beta1-NiZn was studied in DFT-PBEsol, where its density of states within about 0.2 eV of the Fermi energy equals 0.298 states/eV per atom, its average electron speed at the Fermi level equals 7.277 10⁵ m/s, its isotropically averaged Drude plasma energy equals 6.371 eV, its basal-plane Drude plasma energy ħω_p equals 5.458 eV, its Drude ħω_p (c-axis component) equals 7.886 eV and its directionally averaged resistivity–mean free path product equals 9.755 10⁻¹⁶ Ω m².
Within GW (G0W0@LDA), KMgP (#129) is found to have a calculated direct band gap of 2.430 eV.
LiBGeO4 (#82) was studied in DFT-PBEsol, where its lowest zone-center optical phonon frequency (negative if imaginary) equals 230.9 cm⁻¹, its κ_l,avg (300 K) equals 19.42 W/(m K), its κ_L (⊥ c, 300 K) equals 19.66 W/(m K), its c-axis lattice thermal conductivity at 300 K equals 18.95 W/(m K) and its average κ_L at 300 K (isotopically pure) equals 20.18 W/(m K).
beta-LiAl (#227) was studied in PET-MAD-S 1.6 (machine-learned potential), where its average volume per atom equals 15.9 Å³ per atom.
ZrPtGe (#216) (-1% (111) biaxial strain) was studied in MACE-MPA-0 (machine-learned potential), where its average volume per atom equals 19.6 Å³ per atom. As measured, unstrained ZrPtGe (Pnma) has a volume of 16.91 Å³/atom (295 K, diffraction).
Within DFT-PBEsol, antifluorite Be2C (+1.5% (001) biaxial strain) is found to have an energy relative to the unstrained structure of 5.402 meV atom⁻¹ and a mean in-plane normal stress in the tension-positive convention of 8.436 GPa.
Within RPBE, Hf2Li (I4/mmm) is found to have a lowest zone-center optical phonon frequency (negative if imaginary) of 126.0 cm⁻¹.
Within DFT-PBEsol, BN (F-43m) (-2.4% uniaxial strain along [110]) is found to have a mass per unit volume of 3.587 g cm⁻³, a mean NN distance of 1.541 angstrom, a shortest B–X distance (X in the first shell) of 1.541 angstrom, a d_max from B to its first coordination shell of 1.562 angstrom and a mean transverse strain ε_trans of 0.266 %. Experiment gives unstrained BN (cubic (β), F-43m) a density of 3480 kg/m³, or 3.48 g/cm³.
Within PET-OMAD-S (machine-learned potential), FeSi-type PtAl (P = 5 GPa) is found to have a shear modulus (VRH average) of 78.78 GPa, a Hill Young's modulus E_H of 209.9 GPa, an elastic stiffness constant C11 of 323.5 GPa, an elastic stiffness constant C12 of 150.7 GPa, an elastic stiffness constant C44 of 74.07 GPa and a ν_VRH of 0.332.
Within DFT-r2SCAN, SrCd (#221) is found to have an EPC constant λ of 0.375 and a mean free path l_e of conduction electrons at 300 K of 7.689 nm.
rock-salt CaS (Fm-3m) was studied in DFT-PBE, where its bulk modulus K equals 57 GPa. When it is measured, the bulk modulus is 64 GPa (high-pressure equation of state).
B2 CoAl (Pm-3m) was studied in DFT-r2SCAN, where its calculated VBM–CBM gap equals 0.00 eV. As measured, CoAl (Pm-3m) has a band gap of 0 eV (metallic, no gap).
Within DFT-r2SCAN, NbZrRuC (#187) (in the unit cell of NbMoRuC) is found to have a calculated VBM–CBM gap of 0.00 eV.
K3AuO (#221) was studied in DFT-PBE, where its average volume per atom equals 30.0 Å³ per atom. When it is measured, the volume is 28.78 Å³/atom (diffraction).
Within PET-OMat-S (machine-learned potential), cubic double perovskite Ba2MgWO6 (P = 10 GPa) is found to have a κ_l,avg (300 K) of 10.83 W/(m K) and an average κ_L at 300 K (isotopically pure) of 11.02 W/(m K).
Within DFT-r2SCAN, rock-salt LiCl (Fm-3m) is found to have an electron effective mass m* of 0.47 mₑ.